We ran DFT-HSE06 on cobalt phosphoselenide (#14) ((100) plane strained biaxially by +1.2%) and found that its longest distance from Co to its first shell of neighbours is 2.411 Å and its strain normal to the (100) plane is -0.370 %.

We ran HSE06+D3 on silicon tetrabromide (#217) (remark: doubtful: two programs disagree under rev-vdW-DF2) and found that its lattice constant a is 7.573 Å.

In experiments on unstrained AlAs (F-43m), the smallest direct gap is 3.13 eV. We ran GW (G0W0@PBE) on wurtzite aluminum arsenide (#186) (uniaxially strained by +1% along [0001]) and found that its calculated smallest direct gap is 2.517 eV.

When AuCuO4Sr2 (#12) is calculated with DFT-PBEsol, the formation energy is -1.65 eV/atom.

When ordered WS0.75Se1.25 (#6) ((001) plane strained biaxially by +0.8%) is calculated with rev-vdW-DF2 (remark: doubtful), the electron effective mass is 0.52 m_e.

When CaIrO3-type magnesium metagermanate (+1% (001) biaxial strain, out-of-plane dimension fixed) is calculated with TASK, the electron effective mass is 0.35 m_e.

When Co2Fe6NiPt (#99) is calculated with EAM (force field) (remark: doubtful: it relaxed to a cell whose proportions differ from the given one's by over 8%), the lowest optical phonon at the zone centre (negative if imaginary) is 73.49 cm⁻¹.

In experiments on C3H6Cl6Si3 (P-1), a = 6.269, b = 8.241, c = 12.869 Å (single crystal, 293 K, single-crystal X-ray diffraction, on the paper's own axes). We ran r2SCAN+D3(BJ) on C3H6Cl6Si3 (#2) (under 2 GPa pressure) and found that its lattice constant a is 5.981 Å, its lattice constant b is 7.739 Å, its lattice constant c is 12.03 Å, its density is 2.138 g/cm³, its mean distance to the nearest neighbour is 1.536 Å and its shortest distance from Si to its first shell of neighbours is 1.843 Å.